trigonal Be2CaP2 (space group No. 164) by a learned potential, on slabs that it relaxed and DFT didn't -> mean surface energy of the equilibrium shape, from slabs that a learned potential relaxed and DFT didn't 0.68 J/m², share of the equilibrium shape on its main form of face, from slabs that a learned potential relaxed and DFT didn't 87 %, flatness of the equilibrium shape, from slabs that a learned potential relaxed and DFT didn't 1, elongation of the equilibrium shape, from slabs that a learned potential relaxed and DFT didn't 1.08, sphericity of the equilibrium shape, from slabs that a learned potential relaxed and DFT didn't 0.84
Os2Ir2Pt (space group R-3m) by PBEsol -> magnetic moment 0.00 μB/atom
MoC electrode on a dielectric bilayer of 2.3 nm HfO2 and 0.4 nm SiO2 with 1 scandium, 3 nitrogen and 2 rhenium atoms in the capping, oxygen and contact planes respectively by PBEsol interface line-up with HSE06 oxide band edges -> effective work function 4.65 eV
orthorhombic CoFeAs2(101) (space group No. 31) by PET-MAD, on a structure that it relaxed and DFT didn't -> adsorption energy of H by a learned potential, which relaxed the structure -0.28 eV, adsorption energy of S by a learned potential, which relaxed the structure -0.66 eV, adsorption energy of H less that of S by a learned potential, which relaxed the structure 0.38 eV
GaAs with 40% GaP, doped with 10^19.9 cm⁻³ Mg, grown at 600 °C with anion share 0.4 by r2SCAN -> log10 of the holes per cm³ 19.77, log10 of the compensating charge per cm³ 18.84, log10 of the solubility per cm³ 18.35, supersaturation 0.517 eV
orthorhombic KHg2SO3Cl3 (space group No. 36) by HSE06+D3 -> calculated least direct gap 4.27 eV, density 4.86 g/cm³, energy above competing phases 67 meV/atom
monoclinic AlAu6V2C (space group No. 10), no spin by r²SCAN -> formation energy -0.26 eV/atom
rhombohedral lanthanum oxyfluoride by r2SCAN+rVV10 -> formation energy -4.20 eV/atom [lab value: formation enthalpy = -1211 kJ/mol (powder, 298 K, oxide melt drop solution calorimetry)]
orthorhombic MgCuLiCl4 (space group No. 74) by r2SCAN+rVV10 -> calculated band gap 3.01 eV
BAs, doped with 10^19.73 cm⁻³ Be, grown at 800 °C with anion share 1 by r2SCAN -> log10 of the holes per cm³ 19.73, supersaturation 0.198 eV
K4UO5 (space group P-1) by r²SCAN -> density 4.39 g/cm³, energy above competing phases -42 meV/atom, cohesive energy 4.78 eV/atom
orthorhombic CuNi2Ba2N2 (space group No. 64) by r²SCAN -> density 5.83 g/cm³, cohesive energy 4.29 eV/atom, states at Fermi level 0.30 per eV per atom
tetragonal ZrThSb (space group No. 139) by r2SCAN+rVV10 -> density 9.14 g/cm³, energy above competing phases -50 meV/atom, cohesive energy 5.80 eV/atom, states at Fermi level 0.73 per eV per atom
EuO(OH) (space group P21/m) by r²SCAN -> volume 11.8 Å³/atom
rocksalt cesium fluoride by HSE06 -> calculated least direct gap 7.49 eV
rhombohedral zirconium nitride chloride (ZrNCl) (space group No. 166), (0001) surface by HSE06, with the vacuum from r2SCAN+rVV10 -> ionisation energy by HSE06 at the most stable face 7.15 eV, electron affinity by HSE06 4.43 eV